First-principles data

Zn₅S₃Te₂ (space group R3m), uniaxial strain ∥ [112̄0]: -3% / PET-MAD-S 1.6 (machine-learned potential) / V/N: 22.7 Å³/atom
FeSeO₃F (space group P2₁/c) / PBE+U / cell parameter a: 5.076 Å / unit-cell parameter b: 5.302 Å / unit-cell edge length c: 12.48 Å / β (conventional cell): 105.9 ° [measured: a = 4.956 Å (single crystal, 293 K, single-crystal diffraction, on the paper's own axes)]
Fe2WMoO8 (space group P2), +1.6% biaxial strain in the (010) plane / GGA-PBE / DOS near EF (about ±0.4 eV): 0.478 states/eV per atom / near-EF spin polarization: -99.45 % / largest on-site spin moment: 3.628 Bohr magnetons / strain-induced change in total energy: 3.846 meV atom⁻¹ / average of the two in-plane principal stresses (tension taken as positive): 3.587 GPa
Y₃Ni₆Si₂ (space group Im3̄m), uniaxial [111] strain of +2.4%, laterally clamped / GGA-PBE / nearest-neighbor distance averaged over all atoms: 2.528 Å / minimum first-shell distance around Si: 2.405 Å / maximum first-shell bond length around silicon: 2.446 Å
TaVC2 (space group P4/mmm) / WC / DOS near EF (about ±0.2 eV): 0.499 states/eV per atom / avg. Fermi velocity vF: 5.234 10⁵ m/s
Zr₆PtGa₂ (space group P6̄2m) / GGA-PBE / V/N: 20.7 Å³/atom
In₅Sc₃N₈ (space group Cmm2), +1.5% (010) biaxial strain / GGA-PBEsol / strain-induced change in total energy: 4.686 meV atom⁻¹ / average of the two in-plane principal stresses (tension taken as positive): 3.477 GPa
GaBP₂ (space group R3m) / SCAN / mh* (harmonic average over directions): 0.274 m_0